{"compound": "diamond-cubic Ge", "space_group": "Fd-3m", "system": "on the r2SCAN structure", "method": "HISS", "theoretical bandgap [eV]": 1.03}
{"compound": "wurtzite indium(III) nitride", "space_group": "#186", "method": "PBE0", "compression modulus [GPa]": 145, "expt.": "bulk modulus = 125 GPa (wurtzite, X-ray diffraction)"}
{"compound": "BaFeF4", "space_group": "#36", "method": "r²SCAN+U", "volume [Å³/atom]": 15.2, "expt.": "volume = 15.33 Å³/atom (diffraction)"}
{"compound": "LaRh", "space_group": "#63", "method": "AM05", "volume [Å³/atom]": 22.6}
{"compound": "cubanite (CuFe2S3)", "method": "AM05", "remark": "it relaxed far from the starting structure", "compression modulus [GPa]": 62, "expt.": "bulk modulus = 55.3 GPa (cubanite, single crystal, isothermal, pressure derivative assumed 4, static compression)"}
{"compound": "chalcopyrite CuGaS2", "space_group": "I-42d", "method": "revPBE+D3", "isotropic shear modulus [GPa]": 35.1, "isotropic Young's modulus [GPa]": 92.9, "isotropic Poisson's ratio": 0.322, "stiffness matrix element C11 [GPa]": 115, "stiffness matrix element C12 [GPa]": 72.5, "stiffness matrix element C13 [GPa]": 73.5}
{"compound": "NaCl-type strontium telluride", "system": "on the r2SCAN+rVV10 structure", "method": "G0W0 from PBE", "theoretical minimum vertical gap between the valence and conduction bands [eV]": 3.86, "expt.": "smallest direct gap = 3.6 eV (optical spectroscopy)"}
{"compound": "chalcostibite copper antimony disulfide", "space_group": "#62", "method": "DFT-HSE06", "volume [Å³/atom]": 21.0, "expt.": "volume = 20.70 Å³/atom (diffraction)"}
{"compound": "La4InSbS9", "space_group": "#92", "method": "HSE06+D3", "theoretical bandgap [eV]": 3.10, "expt.": "optical gap = 2.07 eV"}
{"compound": "Cs2CO3 (caesium carbonate)", "space_group": "#14", "method": "r²SCAN0", "volume [Å³/atom]": 21.0, "expt.": "volume = 21.21 Å³/atom (diffraction)"}
{"compound": "tetragonal iron monotelluride", "space_group": "#129", "method": "rev-vdW-DF2", "volume [Å³/atom]": 21.2, "expt.": "FeTe (P63/mmc): volume = 17.67 Å³/atom (diffraction)"}
{"compound": "VAu2", "space_group": "#63", "method": "DFT-PBE", "formation energy [eV atom⁻¹]": -0.04}
{"compound": "orthorhombic potassium chlorate(VII)", "method": "BLYP", "formation energy [eV atom⁻¹]": -0.50, "expt.": "formation enthalpy = -433 kJ/mol (298 K)"}
{"compound": "alpha-Cd3P2", "space_group": "P42/nmc", "system": "on the r2SCAN structure", "method": "HSE06 with spin-orbit coupling", "theoretical minimum vertical gap between the valence and conduction bands [eV]": 0.66, "expt.": "band gap = 0.5 eV"}
{"compound": "rhombohedral bismuth", "space_group": "#166", "method": "rev-vdW-DF2", "unit-cell edge length a [Å]": 4.571, "lattice parameter c [Å]": 11.877, "expt.": "a = 4.55, c = 11.86 Å (trigonal)"}
{"compound": "Ba3Er2P4S16", "space_group": "Pbcn", "method": "B3LYP", "remark": "4f levels left out", "theoretical minimum vertical gap between the valence and conduction bands [eV]": 3.89}